First-principles data

* Mg8Zn8Si16SbAs31 [P1]: r2SCANh E_form -0.34 eV atom⁻¹
* orthorhombic PPd3 [Pnma, no. 62]: r2SCAN, harmonic minimum optical phonon frequency at q = 0 (r2SCAN, imaginary given as negative) -9 1/cm, highest zone-centre mode frequency from r²SCAN, neglecting LO–TO splitting 407 1/cm, DFT (r2SCAN) frequency of the lowest-lying period-doubling lattice mode (imaginary taken as negative) 28 1/cm, largest-magnitude imaginary frequency in the r2SCAN phonon spectrum (shown as negative, 0 if none) -9 1/cm, maximum phonon wavenumber at the r2SCAN level 407 1/cm
* (10-14)-oriented rhombohedral InNaS2 surface [R-3m, no. 166]: HSE06, as a correction to r2SCAN+rVV10 ionization energy I from DFT-HSE06 6.03 eV, E_vac − E_CBM (HSE06, most stable face) 3.15 eV
* tetragonal C8ClSi3V20 [P422, no. 89], NM calculation: DFT-r2SCAN average volume per atom 10.6 Å3/atom
* orthorhombic copper zinc germanium sulfide: r2SCAN+rVV10 average volume per atom 18.3 Å3/atom
* (11-23)-oriented rhombohedral Br6MgRb4 surface [R-3c, no. 167]: r2SCAN+rVV10 specific surface energy 0.30 J m⁻²
* rhombohedral Al53N54Sb [R3, no. 146]: DFT-r2SCAN magnetization M 0.00 Bohr magnetons per atom
* (111)-oriented cubic AuNb6Rh surface [Pm-3, no. 200]: DFT-PBEsol specific surface energy 2.65 J m⁻²
* (0001)-oriented rhombohedral Co8GaHf3 surface [R3m, no. 160]: PET-MAD, on structures that it relaxed and DFT didn't (remark: on the Co side of (0001), next to Co) dissociative adsorption barrier of gas-phase H2O (MLIP, on MLIP-relaxed structures) 0.18 eV, H2O dissociation barrier from the adsorbed state, with energies and relaxed structures from a machine-learned interatomic potential 0.55 eV, transition-state energy for H2O dissociation (MLIP energies and geometries) 0.18 eV
* orthorhombic Ag11Ba3 [Immm, no. 71]: r2SCAN-L mass per unit volume 7.59 g/cc, N(EF) 0.33 per eV per atom
* orthorhombic tin telluride [Pnma, no. 62], start: HSE06: G0W0 from HSE06 min. Eg^dir (G0W0, HSE06 start) 0.87 eV, excess of the smallest direct quasiparticle bandgap over the fundamental one in one-shot GW from HSE06 0.45 eV; vs experimental value: SnTe (rock salt, Fm-3m): band gap = 0.18 eV
* (110)-oriented triclinic RuSe32Te7 surface [P1, no. 1]: r2SCAN+rVV10 specific surface energy 0.19 J m⁻²